Simulation summary

When GaSb [Immm, No. 71] is calculated with PET-OMat-S (machine-learned potential), the G_H is 28.28 GPa, the E_Hill is 70.92 GPa and the energy difference ΔE with respect to the wurtzite phase is 184.0 meV/atom. In experiments on GaSb (phase not stated), the shear modulus is 34.2 GPa (isotropic average). In experiments on GaSb (sphalerite, F-43m), the Young's modulus is 76 GPa.
We ran rev-vdW-DF2 on GeSnS2 [P4mm] (remark: doubtful: the gap is so narrow that the bands may be inverted) and found that its hole conductivity effective mass (directional harmonic mean) is 0.406 mₑ.
We ran PBE0@PBE on InGaN2 [P-4m2] and found that its calculated E_g (direct) is 1.965 eV. Measurements on In0.5Ga0.5N (alloy, wurtzite, P63mc) find a band gap of 1.75 eV (film, 295 K, optical absorption).
When a 2D slab of MoTe2 (uniaxial ΔL/L_0 = -0.8% along the in-plane direction orthogonal to a shortest lattice vector) is calculated with LDA (remark: without LO-TO splitting), the ω_max(Γ) is 296 1/cm.
We ran GW (G₀W₀@PBE) on ZnSiN2 [P3m1] and found that its calculated E_g (direct) is 1.785 eV.
We ran PBE on Ho6Sm2Ni5B12 [C2/m] and found that its volume is 13.8 Å^3/atom.
When IrCoAl2 [P4/mmm, No. 123] is calculated with PBE, the average DOS within approximately ±0.2 eV of the Fermi level is 0.289 states/eV per atom, the spin polarisation in the vicinity of the Fermi level is 26.36 % and the maximum local spin moment is 0.309 μB.
We ran LDA (VWN) on Pb6S5Se [C2/m, No. 12] (pressurized to 4 GPa) (remark: doubtful: the gap is so narrow that the bands may be crossed or inverted) and found that its calculated E_g (direct) is 0.072 eV.
We ran LDA on Mo3TaS6Se2 [P3m1] (-4.5% biaxial strain in the (0001) plane) and found that its calculated energy gap is 0.00 eV.
When AsAlNSb [P3m1, No. 156] is calculated with PBEsol (remark: doubtful), the average Fermi velocity is 6.271 10⁵ m/s.
When Ba3TaSn2O9 [P4/mmm, No. 123] is calculated with LAK, the average DOS within approximately ±0.4 eV of the Fermi level is 0.078 states/eV per atom.
When orthorhombic BaTiO3 is calculated with PET-MAD-S 1.6 (machine-learned potential), the ΔE relative to P4mm is -3.00 meV/atom.
We ran r²SCAN on Pt3CoGeSi3 [Pm, No. 6] ((001) biaxial strain, ε = -0.5%) and found that its volume is 14.4 Å^3/atom.
We ran r²SCAN on CrNb3S6 [P6322, No. 182] and found that its total magnetic moment per atom is 0.30 μB/atom. As measured, CrNb3S6 (P6322) has a saturation moment per atom of 0.27 μB (magnetometry).
When HfTiO4 [P-4m2] is calculated with PBEsol, the E_f is -3.21 eV atom⁻¹. In experiments on HfTiO4 (orthorhombic alpha-PbO2 type, disordered, Pbcn), the formation enthalpy is -2034 kJ/mol (powder, 298 K, oxide-melt solution calorimetry with tabulated oxide enthalpies).
We ran LDA on rock-salt VH [Fm-3m, No. 225] (remark: doubtful: the cell is unstable against strain in DFT) and found that its single-crystal elastic constant C11 is 211.4 GPa, its single-crystal elastic constant C12 is 234.6 GPa and its single-crystal elastic constant C44 is -32.51 GPa.
We ran PBE on PdAuAl4 [R-3m, No. 166] (pressurized to 5 GPa) and found that its volume change is -4.146 %.
We ran PET-OMat-S (machine-learned potential) on fluorite-type LuH2 and found that its G_H is 58.43 GPa, its E_Hill is 143.7 GPa, its single-crystal elastic constant C11 is 136.6 GPa, its single-crystal elastic constant C12 is 64.44 GPa, its single-crystal elastic constant C44 is 80.74 GPa and its Poisson's ratio from the Hill-averaged bulk and shear moduli is 0.229.
When GaAl3N2As2 [R3m, No. 160] is calculated with PBE+D3, the E_f is -0.44 eV atom⁻¹.
When KLiTa2O6 [Cmmm] is calculated with rSCAN, the volume is 12.4 Å^3/atom.
We ran MACE-MPA-0 (machine-learned potential) on AlSb [Pm-3m, No. 221] and found that its volume is 22.1 Å^3/atom. Experiment gives AlSb (F-43m) a volume of 28.86 Å³/atom (diffraction).
When SmMn2Si2 [I4/mmm, No. 139] ((001) biaxial strain, ε = -3%) is calculated with MACE-MPA-0 (machine-learned potential), the min. optical phonon freq. at Γ (imag. as negative) is 151.3 1/cm.
When CoPdB [Fmmm, No. 69] is calculated with WC, the average DOS within approximately ±0.2 eV of the Fermi level is 0.852 states/eV per atom, the spin polarisation in the vicinity of the Fermi level is -45.44 % and the maximum local spin moment is 0.958 μB.
We ran RPBE on GaVC2 [P63mc, No. 186] and found that its calculated energy gap is 0.47 eV.